Simulation summary

WSi2 (No. 62), (001) biaxial strain, ε = -0.8% by LDA => mean atomic volume 14 A^3/atom [lab value: unstrained WSi2 (I4/mmm): volume = 13.48 Å³/atom (diffraction)]
NdIrSb (No. 109), 3 GPa by PBEsol => mean atomic volume 23 A^3/atom
BaTiRuO6 (P312) by PBEsol => mean atomic volume 14 A^3/atom
Au3NbTe4 (No. 111) by r2SCAN => mean atomic volume 29 A^3/atom
In4GaN5 (No. 82) by PET-OMat-S+D3(BJ) (machine-learned potential) => mean atomic volume 15 A^3/atom
YScO4 (No. 8), (001) biaxial strain, ε = +1% by PBEsol => mean atomic volume 12 A^3/atom
Ca2HfZrSb4 (P2/m) by PET-MAD-S 1.6 (machine-learned potential) => mean atomic volume 28 A^3/atom
MgCd2ZnO4 (Pmm2) by rev-vdW-DF2 => mean atomic volume 14 A^3/atom
CO2 (R-3c), at 1 GPa by r²SCAN+D3(BJ) => mean atomic volume 13 A^3/atom [lab value: CO2 (Pa-3) at ambient pressure: volume = 14.82 Å³/atom (150 K, diffraction)]
Hf3N4 (No. 62) by HSE06 => mean atomic volume 12 A^3/atom [lab value: Hf3N4 (I-43d): volume = 10.75 Å³/atom (diffraction)]
Bi2Si2O7 (No. 12) by HSE06 => mean atomic volume 14 A^3/atom
Tl2MnSiS4 (No. 121) by HISS => mean atomic volume 24 A^3/atom
WC (Fm-3m) by r2SCAN => mean atomic volume 10 A^3/atom [lab value: WC (P-6m2): volume = 10.32 Å³/atom (diffraction)]
Ta5Rh (No. 65), uniaxially strained by +1% along [100] by r²SCAN+D3(BJ)-ATM => mean atomic volume 17 A^3/atom
MgTi3Ru4 (R-3m), +1% biaxial strain in the (0001) plane by r2SCAN => mean atomic volume 15 A^3/atom
C10H2Br2O2S2 (No. 15) by rVV10 => mean atomic volume 14 A^3/atom [lab value: volume = 14.72 Å³/atom (100 K, diffraction)]
Sc2PAs (No. 194) by optB88-vdW => mean atomic volume 20 A^3/atom
InSb2Al2P5 (No. 20) by SevenNet-0 (machine-learned potential) => mean atomic volume 25 A^3/atom
CBrAs (No. 160) by r²SCAN+rVV10 => mean atomic volume 29 A^3/atom
YGe2TaO8 (No. 119) by LAK => mean atomic volume 12 A^3/atom
FeCo2In (No. 123) by r2SCAN => mean atomic volume 13 A^3/atom [lab value: FeCo2In (Fm-3m): volume = 11.67 Å³/atom (diffraction)]
In2B2PAs3 (No. 8), (010) biaxial strain, ε = -1.5% by PBEsol => mean atomic volume 19 A^3/atom
Ca2CoAlO6 (No. 12) by r2SCAN => mean atomic volume 10 A^3/atom
AsTe2 (No. 12) by vdW-DF => mean atomic volume 37 A^3/atom